Simulation summary

With PBE, we obtain for NaLiMn2S4 (Pmm2) (-0.5% biaxial strain in the (001) plane) (remark: not the ground state) a maximum distance from Na to its first-shell neighbors of 2.870 Å and a relative change in the (001) interplanar spacing of 0.362 %.
Calculations on a freestanding sheet of TiF<sub>3</sub> (titanium trifluoride) (biaxial strain ε<sub>∥</sub> = -1%) with r2SCAN yield a net spin moment of 0.25 μ_B/atom.
Calculations on MoO2Br2 (Cc) (+3% shear strain between [001] and [010]) with rev-vdW-DF2 yield a calculated min. direct gap of 1.083 eV.
Calculations on MgCd<sub>4</sub>Zn<sub>3</sub>O<sub>8</sub> (Pm, no. 6) (uniaxial [001] strain of +2.4%, laterally clamped) with revTPSS yield a calculated bandgap of 0.22 eV.
Calculations on BaLaSn<sub>2</sub>O<sub>6</sub> (R32, no. 155) with AM05 yield a calculated bandgap of 0.00 eV.
Calculations on PtNiGeSi (Pmn2<sub>1</sub>, no. 31) (-1.6% [001] uniaxial strain) with CHGNet 0.3.0 (machine-learned potential) yield a volume of 14.5 Å³ per atom.
Calculations on Na12Au2CuAgO8 (Amm2) (-1% biaxial strain in the (001) plane) with PBE yield an a of 4.581 Å, a length of lattice vector b of 13.57 Å, a unit cell dimension c of 13.92 Å, a crystallographic density D<sub>x</sub> of 3.720 g/cc, a ⟨d<sub>NN</sub>⟩ of 2.135 Å and a d<sub>min</sub>(O–first shell) of 1.811 Å.
With Stillinger-Weber (force field), we obtain for Zn<sub>2</sub>SeTe (P-4m2, no. 115) (+1% [110] uniaxial strain) a volume of 25.7 Å³ per atom.
With GLLB-SC, we obtain for CuPt-ordered InAlP<sub>2</sub> (R3m, no. 160) (-3.6% biaxial strain parallel to (0001)) a hole conductivity effective mass (directional harmonic mean) of 0.312 mₑ.
With rSCAN, we obtain for Cu<sub>2</sub>NiSn (Pm, no. 6) a volume of 13.4 Å³ per atom. In the lab, Cu2NiSn (Fm-3m) shows a volume of 13.26 Å³/atom (diffraction).
Calculations on HfTi<sub>4</sub>N<sub>5</sub> (Immm, no. 71) (4 GPa) with MACE-MPA-0 (machine-learned potential) yield a volume of 9.9 Å³ per atom.
With r2SCAN, we obtain for HfSiO4 (I41/amd) a calculated min. direct gap of 6.433 eV.
With PBEsol, we obtain for K<sub>4</sub>HBr<sub>3</sub> (P4/mmm, no. 123) a B<sub>0</sub> of 15 GPa.
With PBEsol, we obtain for Zn<sub>2</sub>SSe (Pmc2<sub>1</sub>, no. 26) a volume of 20.8 Å³ per atom.
With r2SCAN, we obtain for zircon (ZrSiO<sub>4</sub>) a volume of 10.9 Å³ per atom. In the lab, ZrSiO4 (I41/amd) shows a volume of 10.90 Å³/atom (diffraction).
Calculations on B-niobium(V) oxide with HSE06@PBE yield a calculated bandgap of 4.55 eV. Experimentally, Nb2O5 (phase not stated) has a band gap of 3.4 eV (n-type).
Calculations on GeSi<sub>5</sub>N<sub>8</sub> (I-4, no. 82) (+2% biaxial strain parallel to (110)) with r2SCAN yield a ⟨σ<sub>∥</sub>⟩ (tension positive) of 10.78 GPa.
With PBE, we obtain for V3Ga (Cmmm) an average electron speed at the Fermi level of 2.724 10⁵ m/s and a ΔE (vs. P63/mmc phase) of 10.24 meV atom⁻¹.
With optB86b-vdW, we obtain for Pt<sub>2</sub>TiCu<sub>9</sub> (P4/mmm, no. 123) a DOS within ~0.4 eV of E<sub>F</sub> of 0.612 states/eV per atom.
Calculations on NbV<sub>2</sub>In (Ama2, no. 40) (+0.75% biaxial strain parallel to (001)) with revTPSS yield a DOS within ~0.2 eV of E<sub>F</sub> of 1.317 states/eV per atom.
Calculations on SmMn<sub>2</sub>Si<sub>2</sub> (I4/mmm, no. 139) (ε<sub>biax</sub> = -3% in the (001) plane, all other strains zero) with MACE-MPA-0 (machine-learned potential) yield a wavenumber of the lowest-lying optical phonon at the Brillouin zone centre (negative if imaginary) of 158.2 cm⁻¹.
With GFN1-xTB (tight binding), we obtain for CoNi3Si8 (C2/m) a volume of 14.5 Å³ per atom.
With PBE, we obtain for Au<sub>7</sub>Ag<sub>3</sub>Sn<sub>2</sub>Bi<sub>3</sub> (P3m1, no. 156) (4.5 GPa) an a of 4.574 Å, a unit cell dimension c of 18.66 Å, a crystallographic density D<sub>x</sub> of 12.61 g/cc, a ⟨d<sub>NN</sub>⟩ of 2.822 Å, a d<sub>min</sub>(Sn–first shell) of 2.781 Å and a maximum distance from Sn to its first-shell neighbors of 3.251 Å.
Calculations on InGaAl₂N₄ (Cm) (+2.4% uniaxial strain along [010]) with HSE06@PBE yield a calculated bandgap of 3.04 eV.
Calculations on AgGaS<sub>2</sub> (silver thiogallate) (I-42d, no. 122) (fixed AgGaSe<sub>2</sub> cell) with PBEsol yield a calculated min. direct gap of 0.527 eV. As measured, unstrained AgGaS2 (I-42d) has a band gap of 2.73 eV.
With EAM (force field), we obtain for eta2-AlCu (C2/m) (+3% biaxial strain in the (001) plane, other dimensions held) an elastic strain energy of 26.88 meV atom⁻¹ and a ⟨σ<sub>∥</sub>⟩ (tension positive) of 9.341 GPa.
With Stillinger-Weber (force field), we obtain for Zn5SeTe4 (Imm2) (+1.5% biaxial strain in the (001) plane) a volume of 27.6 Å³ per atom.
With PBEsol, we obtain for TaNbC<sub>2</sub> (P-6, no. 174) (ε<sub>biax</sub> = +2.4% in the (0001) plane, all other strains zero) a DOS within ~0.4 eV of E<sub>F</sub> of 0.550 states/eV per atom, an elastic strain energy of 21.29 meV atom⁻¹ and a ⟨σ<sub>∥</sub>⟩ (tension positive) of 11.20 GPa.
With rev-vdW-DF2, we obtain for PbSiPSb (R3m, no. 160) a hole conductivity effective mass (directional harmonic mean) of 0.324 mₑ.
With r2SCAN, we obtain for WMo<sub>2</sub> (P-3m1, no. 164) (-1% biaxial strain parallel to (0001)) (remark: doubtful) an elastic strain energy of 5.267 meV atom⁻¹.
With PBE, we obtain for MgZnSe<sub>2</sub> (P-4m2, no. 115) (+0.5% biaxial strain parallel to (100)) a calculated bandgap of 1.67 eV.
With PBEsol, we obtain for OsSnTe (Pmn21) a volume of 21.7 Å³ per atom.